According to SevenNet-l3i5 (machine-learned potential), tetragonal Al2 Ba1 O6 Zr1 (I4̄2m) (remark: without LO-TO splitting) has a highest Γ-point phonon frequency of 667 cm⁻¹.

According to DFT (PBE), CaMgRb2F6 (Fm-3m) (-0.5% uniaxial strain along [001]) has a mass density of 3.634 g/cm^3, a mean nearest-neighbor separation of 2.260 Å, a min. F–1NN distance of 2.028 Å, a distance from F to its farthest first-shell neighbor of 2.273 Å and a mean transverse strain ε_trans of 0.116 %.

According to DFT (PBEsol), a sheet of InS (on the lattice of InSe) has a calculated smallest direct gap of 1.326 eV.

At the rigid-ion Morse (force field) level, rutile tin dioxide (P4₂/mnm) (-0.75% uniaxial strain along [100]) shows an E_strained − E_unstrained of 0.368 meV per atom and a longitudinal stress in uniaxial tension (+) or compression (−) of -1.320 GPa.

At the DFT-LDA level, Ge7Si3 (R3m) (at 2 GPa) shows a calculated E_gap of 0.40 eV.

In the lab, TaN (Fm-3m) shows a density of 15.6 g/cm³ (δ, fcc) and a = 4.323 Å (cubic, powder). According to r2SCAN meta-GGA, rock-salt tantalum nitride has a mass density of 15.16 g/cm^3, a mean nearest-neighbor separation of 2.202 Å, a lattice parameter a of 4.404 Å and a mean distance d_avg of the 6 nearest atoms from the Ta site of 2.202 Å.

At the DFT (PBE) level, monoclinic Fe1 Sn2 W1 (P2₁) (+1.6% biaxial strain in the (010) plane) shows a V/N of 18.5 A^3/atom.

At the DFT (PBE) level, MgY2Ge2 (P4/mbm) shows a density of states N(E) averaged over approximately E_F ± 0.2 eV of 0.287 states/eV per atom.

According to PET-OMat-S (machine-learned potential), monoclinic Co2 Rh1 Ru1 (C2/m) (-1% biaxial strain in the (100) plane) has an E_strained − E_unstrained of 3.581 meV per atom and a mean in-plane stress (negative in compression) of -4.696 GPa.

At the SevenNet-0 (machine-learned potential) level, monoclinic Ge1 O8 Si2 Zr1 (C2) (-3% biaxial strain in the (100) plane) shows an E_strained − E_unstrained of 2.432 meV per atom and a mean in-plane stress (negative in compression) of -0.790 GPa.

According to DFT (PBE), trigonal Mg3 S1 Se2 (P3m1) has a mass density of 2.846 g/cm^3, a mean nearest-neighbor separation of 2.526 Å, a lattice parameter a of 4.164 Å, a lattice constant c of 10.22 Å and a mean distance d_avg of the 4 nearest atoms from the Mg site of 2.552 Å.

According to DFT (PBE), monoclinic ordered Hf₁.₅Zr₁.₅N₂O₃ (Cm) (+2.25% shear strain between [001] and [100]) (remark: doubtful) has a directionally averaged hole effective mass (harmonic mean) of 1.508 m_e.

At the MACE-MPA-0 (machine-learned potential) level, monoclinic As2 Ga3 P1 (Cm) (Cm order) shows a V/N of 22.7 A^3/atom.

According to HSE06@PBE, cubic Ba3 S6 W1 (Fm3̄m) has a calculated smallest direct gap of 1.053 eV.

At the r2SCAN meta-GGA level, tetragonal ordered W₀.₇₅Mo₀.₂₅O₃ (P4) (remark: doubtful: it includes the strain energy of another functional's geometry) shows a formation energy of -2.22 eV atom⁻¹.

At the r2SCAN meta-GGA level, monoclinic Bi2 Fe1 O6 Sc1 (C2/m) (on the lattice of RuBi2FeO6) shows a density of states N(E) averaged over approximately E_F ± 0.2 eV of 0.315 states/eV per atom, a spin polarisation near the Fermi level of -66.92 % and a max. atomic spin moment m_s of 2.400 μB.

At the DFT (PBE) level, cubic ordered CaHf₀.₅Zr₀.₅O₃ (Fm3̄m) shows a calculated smallest direct gap of 3.573 eV.

At the PW91 level, a two-dimensional structure of ordered Cd₀.₅Zn₀.₅Cl₂ (+1% biaxial strain in its plane) shows a CBM depth below vacuum of 4.01 eV.

According to DFT-LDA, tetragonal Nb1 O6 Pb1 Sr1 Ti1 (I4̄) has a V/N of 12.2 A^3/atom.

According to HSE03, cubic sodium phosphide (Na₃P) (Fm3̄m) (on the lattice of Na3As) has a calculated E_gap of 0.86 eV.

According to SevenNet-0 (machine-learned potential), rhombohedral magnesium hafnate (MgHfO₃) (R3c) has a V/N of 11.6 A^3/atom.

Experiment gives Ba2 Ca1 O6 Te1 (Fm-3m) at ambient pressure a highest zone-centre phonon of 748 cm⁻¹ (powder, Raman). At the DFT (PBE) level, cubic Ba2 Ca1 O6 Te1 (Fm3̄m) (at 6 GPa) (remark: without LO-TO splitting) shows a highest Γ-point phonon frequency of 748 cm⁻¹.

According to DFT (PBE), tetragonal ordered Hf₀.₅Ti₀.₅O₂ (I4̄m2) (-1.6% biaxial strain in the (001) plane) (remark: without LO-TO splitting) has a highest Γ-point phonon frequency of 696 cm⁻¹.

At the DFT-LDA level, hexagonal vanadium monoselenide (VSe) (P6₃/mmc) (remark: doubtful: it includes the strain energy of another functional's geometry) shows an energy relative to the rock-salt phase of -206.8 meV per atom.

According to DFT (PBE), monoclinic ordered Sn₀.₅Si₀.₅O₂ (C2) has a formation energy of -1.99 eV atom⁻¹.

At the DFT (PBEsol) level, tetragonal Cu1 K1 N2 V1 (P4̄m2) (-0.5% biaxial strain in the (001) plane) shows a V/N of 14.9 A^3/atom.

According to r2SCAN meta-GGA, a sheet of WMoS4 (+1% biaxial strain in its plane) has a calculated smallest direct gap of 1.723 eV.

According to r2SCAN meta-GGA, monoclinic Al2 Ga1 Lu1 O6 (Cm) has a m_e* of 0.38 m_e.

According to MACE-MPA-0+D3(BJ) (machine-learned potential), In2GaAlN4 (P3m1) (P3m1 order with 10% unlike pairs) has a V/N of 13.2 A^3/atom.

At the DFT (PBEsol) level, Fe2PtCo (Pmmm) shows a formation energy of -0.07 eV atom⁻¹.

According to r2SCAN meta-GGA, tetragonal Mn1 N2 Na4 S1 (P4/mmm) (at 6 GPa) (remark: doubtful) has a distance from Na to its farthest first-shell neighbor of 2.414 Å.

According to DFT (PBE), La3Ni13C2 (P6/mmm) has a lattice parameter a of 5.078 Å and a lattice constant c of 10.77 Å.